Simulation summary

Compound; Symmetry; measured; Functional; Result
LuAuGe; P63mc; -; r2SCAN; formation energy -0.8 eV/atom
CsBaNb₂S₆; P3̄m1, no. 164; -; PBEsol; volume 24 Å³/atom
beta-MoGe2; I4/mmm; MoGe2 (Pnma): volume = 15.65 Å³/atom (diffraction); r2SCAN; volume 15 Å³/atom
Co₁₂P₇; P6̄, no. 174; -; r2SCAN; "density 7.64 g/cm³; energy above competing phases 71 meV/atom; cohesive energy 4.63 eV/atom; states at Fermi level 0.41 per eV per atom"
Tl₄Ba₃O₅; R3m, no. 160; -; r2SCAN+rVV10; "density 8.37 g/cm³; cohesive energy 4.27 eV/atom"
CoCr(BO3)2; R-3; -; r2SCAN+U; density 4.58 g/cm³
KMnWF₆; P4mm, no. 99; -; r2SCAN+U; volume 16 Å³/atom
MoCl₃; P6̄2m, no. 189; MoCl3 (phase not stated): formation enthalpy = -92.5 kcal/mol (298 K); r2SCAN+rVV10; formation energy -1.3 eV/atom
FeScF₆; R3̄, no. 148; -; r2SCAN; magnetic moment 0.0 μB/atom
FeIrF₆; R3̄, no. 148; -; r2SCAN+U; formation energy -2.1 eV/atom
InAsO₄·H₂O; P1̄, no. 2; -; r2SCAN+rVV10; magnetic moment 0.0 μB/atom
Th5Si3N; P63/mcm; -; r2SCAN; "density 9.76 g/cm³; energy above competing phases 28 meV/atom; cohesive energy 6.28 eV/atom; states at Fermi level 0.59 per eV per atom"